Mn4Al13Si4 [F-43m]
functional: GGA-PBE
mean atomic volume: 15.0 Å^3/atom

zinc-blende indium phosphide [F-43m], (001) biaxial strain, ε_∥ = +2%, ε_⊥ = 0
functional: GFN1-xTB (tight binding)
elastic strain energy: 9.270 meV atom⁻¹
direction-averaged in-plane stress σ_ip (positive for tension): 2.655 GPa

Ag3NbS4 [P-43m]
functional: GGA-PBE
E_f: -0.56 eV atom⁻¹

NiPtAu2 [P-6m2]
functional: MACE-MPA-0 (machine-learned potential)
remark: without LO-TO splitting
top zone-centre optical mode: 194 1/cm

Ge2ZrTiO6 [Fm-3m]
functional: GGA-PBEsol
electron band mass: 0.27 mₑ

Mg2CdZnSe4 (magnesium cadmium zinc selenide) [P3m1]
functional: PBE0@PBE
calculated minimum direct band gap: 2.934 eV

Sr2TiRuO6 [P4/mmm], +3% shear strain between [100] and [001]
functional: GGA-PBE
average DOS within approximately ±0.2 eV of the Fermi level: 0.352 states/eV per atom
spin polarisation near the Fermi level: 21.85 %
maximum atom-resolved spin moment: 0.483 μB
elastic strain energy: 2.912 meV atom⁻¹
shear stress: 2.534 GPa

W4Cr2CN [P-3m1]
functional: PW91
remark: doubtful
average DOS within approximately ±0.2 eV of the Fermi level: 0.710 states/eV per atom

AlN (aluminum nitride) [F-43m]
functional: PET-MAD-S 1.6 (machine-learned potential)
bulk modulus B_0: 192 GPa
lab value: AlN (wurtzite, P63mc): bulk modulus = 209 GPa (ultrasonics)

NaLuS2 (sodium lutetium sulfide) [R-3m], uniaxial [1-100] strain of +3%
functional: r²SCAN
mean atomic volume: 21.9 Å^3/atom
lab value: unstrained NaLuS2 (R-3m): volume = 21.69 Å³/atom (300 K, diffraction)

LaYAl2O6 (lanthanum yttrium aluminum oxide) [I-42m], pressure: 4.5 GPa
functional: GGA-PBEsol
change in cell volume: -2.073 %

B3 zinc oxide
functional: GGA-PBEsol
calculated band-gap energy: 0.58 eV
lab value: band gap = 3.27 eV (zinc blende)